Within rev-vdW-DF2, an atomically thin sheet of NbO₂ (uniaxially strained by -1.6% along a shortest lattice vector) (remark: doubtful: the cells may differ in a second way, such as a distortion that only some of them made, so their differences needn't come from the stated change) is found to have a near-Fermi-level density of states (DOS, window half-width ≈ 0.2 eV) of 0.513 states/eV per atom, an E_strain of -2.499 meV atom⁻¹ and a uniaxial stress as force per unit width (positive for tension) of -1.279 N/m.
chalcopyrite CuInSe₂ ((001) biaxial strain, ε = +1.5%) was studied in SevenNet-0 (machine-learned potential), where its cell volume per atom equals 25.6 Å^3/atom. In experiments on unstrained CuInSe2 (I-42d), the volume is 24.24 Å³/atom (diffraction).
Sr2TiPbO6 in Fm-3m was studied in MACE-MPA-0 (machine-learned potential) (remark: without LO-TO splitting), where its highest phonon wavenumber at q = 0 (without LO–TO splitting) equals 751 1/cm.
Ga₄PN₂Sb in I4̄2m was studied in PBE+D3(BJ), where its cell volume per atom equals 17.4 Å^3/atom.
AlB2-type HfB₂ (at 4 GPa) was studied in MS2, where its near-Fermi-level density of states (DOS, window half-width ≈ 0.2 eV) equals 0.096 states/eV per atom.
Within DFT (PBE), an atomically thin sheet of WZrTiS₆ is found to have a vacuum work function of 5.51 eV.
MoSn2S6 in R-3 was studied in rev-vdW-DF2, where its cell volume per atom equals 21.7 Å^3/atom.
CaCo₄O₈ in R3̄m was studied in DFT (PBEsol), where its unit-cell edge length a equals 5.580 Å, its c-axis length equals 16.19 Å, its D_calc equals 4.607 g/cm3, its mean nearest-neighbour distance equals 1.907 Å, its min. O–1NN distance equals 1.856 Å and its maximum first-shell O–neighbour separation r_max equals 1.881 Å.
ZrTi₃O₈ in Cmmm ([100], [010] shear strain component = +1.5%) was studied in GFN1-xTB (tight binding), where its mh* (harmonic average over directions) equals 0.903 m₀, its E_strain equals 0.263 meV atom⁻¹ and its shearing stress equals 0.589 GPa.
Within SCAN, SrSc₂PbO₆ in P4/mmm (at 3 GPa) is found to have a near-Fermi-level density of states (DOS, window half-width ≈ 0.2 eV) of 0.950 states/eV per atom.
hexagonal La₂O₃ ((0001) biaxial strain, ε = -1.6%) was studied in DFT (PBEsol), where its cell volume per atom equals 15.8 Å^3/atom. As measured, unstrained La2O3 (Ia-3) has a volume of 18.62 Å³/atom (diffraction).
Within MACE-MPA-0 (machine-learned potential), FeZnTe₂ in R3m (remark: not the ground state) is found to have a Voigt–Reuss–Hill shear modulus of 20.45 GPa, a Young's modulus (Voigt–Reuss–Hill average) of 53.14 GPa, a C11 of 73.76 GPa, a C12 of 31.98 GPa, a C13 of 25.76 GPa and a C33 of 82.61 GPa.